Simulation summary

[DFT-HSE06] PbZnTe2 (P4/mmm, No. 123) (remark: doubtful: it includes the strain energy of another functional's geometry): energy of formation = -0.2 eV per atom
[PBEsol+D3(BJ)] BaZnO2 (P4/nmm, No. 129): energy of formation = -2.1 eV per atom
[PET-OMat-S (machine-learned potential)] ZrVCu2Ga4 (P4mm, No. 99): energy of formation = -0.2 eV per atom
[SevenNet-l3i5 (machine-learned potential)] LiAlSn2O6 (Pmm2, No. 25): energy of formation = -1.7 eV per atom
[DFT-PBEsol] C2H8CdI2N4Se2 (P2_1/c, No. 14) (remark: doubtful: it includes the strain energy of another functional's geometry): energy of formation = -0.3 eV per atom
[WC] ordered PbGeS0.5Se1.5 (Cmmm, No. 65) (remark: doubtful: it includes the strain energy of another functional's geometry): energy of formation = -0.3 eV per atom
[SCAN+rVV10] GeTe3 (P4/mmm, No. 123): energy of formation = 0.0 eV per atom
[SOGGA] Mg3Cu4Sn (I4/mmm, No. 139): energy of formation = -0.1 eV per atom
[MACE-MPA-0 (machine-learned potential)] LaZr2Sn (Cmcm, No. 63): energy of formation = -0.5 eV per atom
[DFT-r2SCAN] Ta3Mn2Pd (P4/mmm, No. 123) (remark: doubtful: it includes the strain energy of another functional's geometry): energy of formation = -0.1 eV per atom
[DFT-r2SCAN] FrKLuAgCl6 (F-43m, No. 216): energy of formation = -2.1 eV per atom
[MS1] Lu4FeZn3 (P4/mmm, No. 123): energy of formation = -0.3 eV per atom
[PET-OMat-S (machine-learned potential)] Mo2VSe6 (C2/m, No. 12) (remark: doubtful: it includes the strain energy of another functional's geometry): energy of formation = -0.6 eV per atom
[RPA@r²SCAN] AlCo (Pnma) (remark: doubtful: it includes the strain energy of another functional's geometry): energy of formation = -0.3 eV per atom [experiment: AlCo (Pm-3m): formation enthalpy = -108 kJ/mol (give or take 0.03, by calorimetry, though another measurement gave -0.694 eV)]
[rMS-RPBEl] Y6In3O2 (I4/mmm, No. 139): energy of formation = -1.3 eV per atom
[MACE-MPA-0 (machine-learned potential)] Al5NPAs3 (Imm2): energy of formation = -0.5 eV per atom